First-principles data

LiTlBaMg(PO4)2(SO4) [P-3] | r²SCAN+rVV10 | ρ: 4.73 g cm⁻³ | atomization energy per atom: 5.07 eV atom⁻¹
KNa2Zr5Ni4Cu2Sn6 [P3m1] | r2SCAN | ρ: 5.70 g cm⁻³ | decomposition energy (negative if stable): 53 meV/atom | atomization energy per atom: 4.39 eV atom⁻¹ | density of states at the Fermi level: 0.15 per eV per atom
LaGdBi30O16Se32 [Pm] | r²SCAN+rVV10 | ΔE$_{f}$: -0.87 eV atom⁻¹
CsGa(SO$_{4}$)$_{2}$ [#147] | r²SCAN+rVV10 | V/N: 14.4 Å³ per atom
copper(I) phosphide (Cu$_{3}$P) [#194], (11$\bar{2}$2) face | r²SCAN+rVV10 | vacuum work function: 4.63 eV; vs lab value: Cu3P (P63cm): work function 5.2 eV (photoelectron yield spectroscopy)
Na$_{4}$MgAl$_{2}$GeO$_{8}$ [#7] | HSE06 | theoretical E$_{gap}$: 5.10 eV
cubic tin tungstate, (100) face | r²SCAN+U+rVV10 | surface formation energy: 0.45 J m-2
TlNbO3 [Amm2] | r2SCAN | V/N: 14.0 Å³ per atom